Computed values

crystal, symmetry, case, experiment, method, remark, result
Ba6Ni5O15, No. 155, -, -, DFT-r2SCAN, the magnetic order is undecided, net magnetization 0.08 Bohr magnetons per atom
cubic PbTiO3, Pm-3m, -, "PbTiO3 (P4mm): volume 12.68 Å³/atom (298 K, diffraction)", DFT-r2SCAN, -, volume per atom 12.2 Å^3/atom
AgCd2GaSe4, No. 121, -, -, r²SCAN+rVV10, -, ΔEf -0.62 eV per atom
PdZnIn, Pnma, -, -, DFT-r2SCAN, -, volume per atom 17.0 Å^3/atom
Tb2FeC4, Ibam, -, -, DFT-r2SCAN, 4f moments left out, net magnetization 0.00 Bohr magnetons per atom
Sc2AsS, No. 166, (10-14) face, -, DFT (LDA), -, work function Φ 3.64 eV
Fe3In3Si2, No. 2, -, -, DFT-r2SCAN, -, largest atom-resolved magnetic moment 2.32 Bohr magnetons; volume magnetization μ0M 0.00 T; abs((N_↑ − N_↓)/(N_↑ + N_↓)) at EF 0.00 %; energy gain of the FM state over the most stable alternative spin configuration -63 meV per magnetic atom
Te3SeO8, P-1, (001) surface, -, "HSE06, as a correction to r²SCAN+rVV10", -, IP_HSE06 6.69 eV; HSE06 electron affinity of the most stable surface 2.67 eV
Cu8As, No. 139, (110) face, -, DFT-r2SCAN, -, surface energy 1.31 J/m2
NbVP, No. 62, (101) face, -, DFT-r2SCAN, -, work function Φ 4.01 eV
Cs2Zn3Te4, Ibam, -, -, DFT-r2SCAN, -, ΔEf -0.87 eV per atom
TiIr7, No. 225, (111) face, -, DFT-r2SCAN, -, surface energy 2.54 J/m2